Calculated properties

According to HSE06, Ca2HfZrO6 [P21/c] has a computed least direct gap of 5.88 eV, a density of 5.79 g/cm³ and an energy above competing phases of 0 meV/atom.
According to the study of a defect (r²SCAN, against HSE06's band edges), a H interstitial in delafossite copper gallium oxide [R-3m, No. 166] has a defect's formation energy in mid-gap, under the growth that favours it of 1.73 eV.
At the r²SCAN+rVV10 level, Cd3Te2F2 [P42/nmc, No. 137] shows a density of 6.02 g/cm³, an energy above competing phases of 101 meV/atom and a cohesive energy of 2.80 eV/atom.
According to r²SCAN, Ag18TcOI4F16 [P2/m, No. 10] has a volume of 17.4 Å³ per atom.
At the r²SCAN+rVV10 level, Sc4C3 [I-43d, No. 220] shows a volume of 13.2 Å³ per atom.
At the r²SCAN level, Ni3CuC [Pm-3m] shows a largest atomic moment of 0.26 μB, a magnetisation of 0.20 T, a size of the spin polarisation at Fermi level of 53 % and a lead of parallel spins over the best other order of 11 meV per magnetic atom.
At the HSE06 level, ordered In0.0625Ga0.9375N [I-43m, No. 217] shows a volume of 11.6 Å³ per atom.
According to r²SCAN, Ni2Al2Si [P-3m1, No. 164] has a volume of 12.9 Å³ per atom.
At the r²SCAN+rVV10 level, the (101) surface of Cs8PdI6 [P4/mmm] shows a surface energy of 0.20 J/m².
At the r²SCAN+rVV10 level, TlHg3TiTa3O14 [R-3m, No. 166] shows a bulk modulus of 180 GPa.
According to r²SCAN+rVV10, GdSb17As6S36 [P1, No. 1] has a density of 4.36 g/cm³, an energy above competing phases of 18 meV/atom and a cohesive energy of 3.37 eV/atom.
According to r²SCAN+rVV10, bismuth tetroxide [Pna21, No. 33] has a computed band gap of 1.65 eV. As measured, BiO2 (C2/c) has an optical gap of 2.0 eV (at an unstated temperature).
According to r²SCAN+U, nickel titanium oxide [R3c, No. 161] has a bulk modulus of 198 GPa.
According to r²SCAN, Sr2AuO2Cl [R-3m, No. 166] has a density of 5.49 g/cm³, an energy above competing phases of -13 meV/atom and a cohesive energy of 4.65 eV/atom.
At the DD-RSH-CAM level, calcite-type scandium borate [R-3c, No. 167] shows a computed excess of the least direct gap over the band gap by DD-RSH-CAM of 0.03 eV.
At the r²SCAN level, nickel niobate [P42/mnm, No. 136] shows a largest atomic moment of 1.64 μB, a magnetisation of 0.00 T and a lead of parallel spins over the best other order of -8 meV per magnetic atom.